Volume, by material and method

Y5Ga3 (P4/ncc): calculated: DFT-r2SCAN 25.88 Å³/atom | experiment: 25.85 Å³/atom (diffraction)
barite-type BaMnO4: calculated: DFT-r2SCAN 15.18 Å³/atom; r2SCANh 15.17 Å³/atom; r2SCAN+rVV10 14.84 Å³/atom; DFT-HSE06 15.45 Å³/atom | experiment: 15.10 Å³/atom (diffraction)
BaNdFe2O5 (P4/mmm): calculated: r2SCAN+U 13.31 Å³/atom | experiment: 13.31 Å³/atom (diffraction); 13.44 Å³/atom (diffraction); 13.40 Å³/atom (diffraction)
InNbTeO5(TeO3) (Pca21): calculated: DFT-r2SCAN 13.41 Å³/atom; r2SCAN+rVV10 13.14 Å³/atom | experiment: 13.19 Å³/atom (298 K, diffraction)